BKS (force field) predicts that β-quartz SiO<sub>2</sub> (-2.4% biaxial strain in the (0001) plane, other dimensions held) has an energy relative to the unstrained structure of 18.03 meV per atom and an average of the two in-plane principal stresses (tension taken as positive) of -9.003 GPa.

SevenNet-0 (machine-learned potential) predicts that Nb<sub>2</sub>O<sub>5</sub> [Pmmn] has a volume of 14.7 Å3/atom. In the lab, Nb2O5 (C2/c) shows a volume of 11.91 Å³/atom (diffraction).

PBE predicts that Zn<sub>2</sub>SeTe [R-3m] has an electronic density of states near the Fermi level (within about 0.2 eV) of 0.285 states/eV per atom and an average v<sub>F</sub> of 5.755 10⁵ m/s.

MS2 predicts that HfZr<sub>2</sub>Nb<sub>2</sub>N<sub>5</sub> [I4mm] (at 20 GPa) has an electronic density of states near the Fermi level (within about 0.2 eV) of 0.316 states/eV per atom.

PBE predicts that tetragonal NaBiF2Br2 [P4mm] ((001) in-plane biaxial strain of -1%) has an out-of-plane strain normal to (001) of 1.527 %.

PBEsol predicts that Zr<sub>2</sub>Mo<sub>5</sub>CrN<sub>8</sub> [P2/m] (at 3 GPa) has a volume of 10.0 Å3/atom.

PBEsol predicts that Pb<sub>3</sub>Ge<sub>3</sub>WO<sub>12</sub> [R3] (+1% biaxial strain in the (0001) plane) has an energy relative to the unstrained structure of 0.363 meV per atom and an average of the two in-plane principal stresses (tension taken as positive) of 0.479 GPa.

LDA predicts that TiZrSi<sub>4</sub> [Amm2] has an electronic density of states near the Fermi level (within about 0.2 eV) of 0.228 states/eV per atom.

r2SCAN predicts that Co7AuIn4 [P2/m] has an electronic density of states near the Fermi level (within about 0.4 eV) of 0.798 states/eV per atom, a spin polarization near the Fermi level of -58.30 % and a maximum spin magnetic moment on a single atom of 2.240 μ_B.

PBEsol predicts that Zn<sub>4</sub>ZrP<sub>2</sub>As<sub>2</sub> [P4/mmm] has a B<sub>0</sub> of 85 GPa.

PBEsol gives Li<sub>8</sub>GeO<sub>6</sub> [R-3] (on the lattice of Li8SnO6) (remark: doubtful) a direction-averaged hole mass m<sub>h</sub> (harmonic mean) of 2.857 m0.

LDA predicts that Cu2O [Pn-3m] (+1% uniaxial strain along [110]) has a direction-averaged hole mass m<sub>h</sub> (harmonic mean) of 0.327 m0, an energy relative to the unstrained structure of -0.486 meV per atom and a uniaxial stress (tension positive) of -0.507 GPa. Measurements on unstrained Cu2O (Pn-3m) find a hole mass of 0.58 m_e (cyclotron resonance).

PBE gives KCO<sub>2</sub> [Pbam] (remark: doubtful) a direction-averaged hole mass m<sub>h</sub> (harmonic mean) of 2.979 m0.

PBE0@PBE predicts that Li<sub>5</sub>AgO<sub>2</sub>S [P4/mmm] (+0.75% uniaxial strain along [100]) has a calculated bandgap energy of 4.26 eV.

GFN1-xTB (tight binding) gives TiRu<sub>3</sub>O<sub>8</sub> [Immm] (-0.8% biaxial strain in the (001) plane) an energy relative to the unstrained structure of 1.496 meV per atom and an average of the two in-plane principal stresses (tension taken as positive) of -3.123 GPa.

HSE03 predicts that Ge<sub>2</sub>N<sub>2</sub>O [Cmc2<sub>1</sub>] (+2% biaxial strain in the (001) plane) has a calculated direct gap E<sub>g</sub>,dir of 3.509 eV.